DFT results

formula; symmetry; system; measured; functional; result
LaYNb2O8; C2; Zr_Nb (site 2 of 2), 10% Zr substitution; -; r2SCAN+rVV10; "total spin moment m_s of the cell 0.996 μB; max. atomic spin moment m_s 0.238 μB"
NaZnSb; P4/nmm; -; volume = 24.61 Å³/atom (diffraction); r²SCAN; volume 24.2 Å^3/atom